Computed values

Task: estimate the r²SCAN result for Ca$_{2}$La$_{2}$O$_{5}$ (calcium lanthanum oxide) [Cmcm].
Answer: density 5.14 g/cm³, energy above competing phases 85 meV/atom and cohesive energy 6.31 eV/atom

Task: estimate the r²SCAN result for TlBa$_{2}$TaO$_{6}$ (thallium barium tantalum oxide) [Fm$\bar{3}$m].
Answer: electronic permittivity by r2SCAN 4.80

Task: estimate the r²SCAN+U result for NbVF$_{6}$ (niobium vanadium fluoride) [P312].
Answer: magnetic moment 0.50 μB/atom

Q: What does r²SCAN+rVV10 give for Gd(OH)3·H2O [P21]?
A: The lead of parallel spins over the best other order is -1 meV per magnetic atom.

Task: estimate the HSE result for Ag$_{2}$BrCl$_{3}$ [R$\bar{3}$m].
Answer: theoretical least direct gap 2.03 eV

Q: What does r²SCAN give for the Nb-W-Au compound Nb$_{2}$WAu$_{2}$ [I4/mmm]?
A: The volume is 17.2 Å³/atom.

Task: estimate the r²SCAN result for La2MgAg [Fm-3m].
Answer: largest atomic moment 0.13 μB, magnetisation 0.06 T, size of the spin polarisation at Fermi level 26 % and lead of parallel spins over the best other order 5 meV per magnetic atom

Task: estimate the GGA-PBE result for LiHoS$_{2}$ (lithium holmium sulfide) [R$\bar{3}$m].
Answer: shear modulus 29 GPa and Young's modulus 72 GPa

Q: What does r²SCAN+U give for Ag$_{7}$Ni$_{2}$Cl$_{11}$ (silver nickel chloride) [C2/m] (remark: the magnetic order is undecided)?
A: The largest atomic moment is 1.67 μB, the magnetisation is 0.11 T and the lead of parallel spins over the best other order is 0.0 meV per magnetic atom.

As measured, FeLi2SiO4 (Pmn21) has a volume of 10.44 Å³/atom (diffraction).
Q: What does r²SCAN give for βII-FeLi$_{2}$SiO$_{4}$?
A: The volume is 10.2 Å³/atom.

Task: estimate the r²SCAN result for MgHg$_{2}$Cl$_{6}$ (magnesium mercury chloride) [C2/m].
Answer: density 4.66 g/cm³, energy above competing phases 76 meV/atom and cohesive energy 2.33 eV/atom

Measurements on MgAl2O4 (Fd-3m) find a cohesive energy of 6.101 eV per atom. Measurements on MgAl2O4 (spinel) find a density of 3.6 g/cm³ (polycrystal, true density of electrofused product, pores excluded).
Q: What does r²SCAN give for MgAl$_{2}$O$_{4}$ (magnesium aluminum oxide) [R3m]?
A: The density is 3.60 g/cm³ and the cohesive energy is 6.10 eV/atom.

Q: What does r²SCAN give for Lu3IrAu2In3 [P-62m] (no spin)?
A: The shear modulus is 41 GPa and the Young's modulus is 110 GPa.

Task: estimate the r²SCAN result for Ni2Si [P-62m].
Answer: mismatch between the filled Ni d states and palladium's 0.29 eV

Q: What does r²SCAN+U give for In$_{2}$Ni$_{7}$Si$_{8}$O$_{26}$ [P$\bar{1}$]?
A: The theoretical least direct gap is 3.61 eV.

Q: What does GGA-PBEsol give for scheelite LuLiF$_{4}$?
A: The volume is 11.4 Å³/atom.